Computed values

Crystal	Symmetry	Method	Remark	Volume per atom [Å3/atom]	experiment
Zr<sub>2</sub>Ni<sub>2</sub>Ag intermetallic	No. 127	PET-OMat-S (machine-learned potential)	-	17	-
ordered Cd<sub>0.6</sub>Hg<sub>0.4</sub>Se<sub>0.2</sub>Te<sub>0.8</sub>	No. 160	PBEsol	-	33	-
Cs<sub>2</sub>LiAgBr<sub>2</sub>Cl<sub>2</sub>	No. 25	r2SCAN	-	33	-
Zn2Hg2SeTe3	Cm	r2SCAN	-	31	-
Sb<sub>3</sub>Se<sub>2</sub>	No. 12	PET-MAD-S 1.6 (machine-learned potential)	doubtful	28	-
rubidium rhenium iodide Rb<sub>2</sub>ReI<sub>6</sub>	No. 225	HSE06	not the ground state	43	-
strontium magnesium diphosphate	No. 5	r2SCAN	-	12	SrMgP2O7 (P21/c): volume 12.72 Å³/atom (293 K, diffraction)
RaCaScSbO<sub>6</sub>	No. 216	r2SCAN-L	-	14	-
WMo2SnS8	Pm	rev-vdW-DF2	-	19	-
BiSO<sub>3</sub>F	No. 11	r2SCAN	-	17	-
hcp metallic silver	No. 194	r2SCAN	-	17	volume 17.81 Å³/atom (diffraction)
calcium indium sulfide	No. 97	r2SCAN	-	25	CaIn2S4 (Fd-3m): volume 22.33 Å³/atom (diffraction)